Calculations on NbNi2Al8 (Immm) (+4.5% biaxial strain in the (100) plane, other dimensions held) with hybrid DFT (HSE06) yield a calculated band gap of 0.0 eV.

Calculations on AlPSSe3 (P1, no. 1) with TASK yield a conduction-band effective mass of 0.80 m₀.

With vdW-DF-C09, we obtain for CrPSe4 (C2/m, no. 12) a magnetic moment of 0.4 Bohr magnetons per atom.

Calculations on Mn5S6 (P-31c, no. 163) with DFT (PBEsol) (remark: not the ground state) yield a lattice parameter a of 5.594 Å, a c-axis lattice parameter of 10.95 Å, a calculated density of 5.228 g cm⁻³ and a mean NN distance of 2.281 Å.

Calculations on Cs2TlPO4 (Imm2, no. 44) with MGGAC yield a calculated minimum direct energy gap of 4.270 eV.

With DFT (r2SCAN), we obtain for MgBeSi2As4 (I-4, no. 82) ((001) biaxial strain, ε_∥ = -3%, ε_⊥ = 0) (remark: doubtful) a conduction-band effective mass of 0.35 m₀.

With HSE06+D3, we obtain for COTe (R3m, no. 160) (pressure: 1 GPa) a volume change of -14.60 %.

With PET-MAD-S 1.6 (machine-learned potential), we obtain for BaAg2ZnSn (Imm2, no. 44) an atomic volume of 25 Å³/atom.

With SOGGA, we obtain for KBaP (F-43m) a ΔH_f of -0.6 eV per atom.

With MACE-MPA-0 (machine-learned potential), we obtain for CaLaAgS2Se (Cmcm, no. 63) a ΔH_f of -1.6 eV per atom.

Calculations on Ni2AuAgIn4 (P2/m) with WC yield a ΔH_f of 0.0 eV per atom.

Calculations on Ru3CuAl6 (P3m1, no. 156) with DFT (r2SCAN) yield a calculated density of 5.750 g cm⁻³, a mean NN distance of 2.490 Å, a lattice parameter a of 4.177 Å, a c-axis lattice parameter of 10.10 Å and an average of the 11 shortest interatomic distances from the Ru site of 2.637 Å.

With DFT (PBEsol), we obtain for Heusler FeCo2Ga (pressure: 6 GPa) an atomic volume of 11 Å³/atom. In experiments on FeCo2Ga (Fm-3m) at ambient pressure, the volume is 11.80 Å³/atom (diffraction).

With MACE-MPA-0 (machine-learned potential), we obtain for Fe3CoPtNi7 (Pmmm, no. 47) (-0.5% biaxial strain parallel to (001)) an energy relative to the unstrained structure of 0.516 meV per atom and a mean in-plane stress (negative in compression) of -1.434 GPa.

Calculations on ZrSnPtS6 (P3m1, no. 156) with r2SCAN+rVV10 yield a ΔH_f of -1.0 eV per atom.

With hybrid DFT (HSE06), we obtain for Al6PSb5 (Pmmm, no. 47) (pressure: 3 GPa) a density of states N(E) averaged over approximately E_F ± 0.4 eV of 0.389 states/eV per atom.

Calculations on Y2RuPt3Si4 (P-4m2) with vdW-DF-C09 yield a density of states N(E) averaged over approximately E_F ± 0.2 eV of 0.322 states/eV per atom.

With r2SCAN+D3(BJ), we obtain for HfMoVS6 (P312, no. 149) a ΔH_f of -1.2 eV per atom.

With PET-OMat-S (machine-learned potential), we obtain for Co4Al3Ge (Pmmm) a polycrystalline shear modulus in the Voigt-Reuss-Hill approximation of 67.23 GPa, an aggregate Young's modulus Y (VRH) of 178.2 GPa, a ν_VRH of 0.325, a speed of sound (longitudinal, polycrystalline) of 6.143 km/s, a S-wave velocity of the polycrystalline material of 3.125 km/s and a Debye temperature Θ_D from the average sound velocity of 458.8 K.

Calculations on SrAuP (I-4m2, no. 119) with DFT (r2SCAN) yield a bulk modulus of 72 GPa.

Calculations on RaMnTeO6 (P312, no. 149) with SCAN yield a ΔH_f of -2.1 eV per atom.

Calculations on Mg4PdHg2 (R-3m, no. 166) (at the lattice parameters of Mg4PdZn2) with DFT (r2SCAN) yield a mean NN distance of 2.723 Å and an average of the 11 shortest interatomic distances from the Hg site of 2.874 Å.

Calculations on LaZn2GeC (Cmcm, no. 63) (+1.6% biaxial strain parallel to (001)) with DFT (r2SCAN) yield a longest center-to-vertex distance in the C coordination polyhedron of 1.974 Å and an out-of-plane strain normal to (001) of -1.317 %.

With DFT (PBEsol), we obtain for FeCo4Ga3 (R-3m, no. 166) (-1% biaxial strain parallel to (0001)) an out-of-plane strain normal to (0001) of 0.728 %.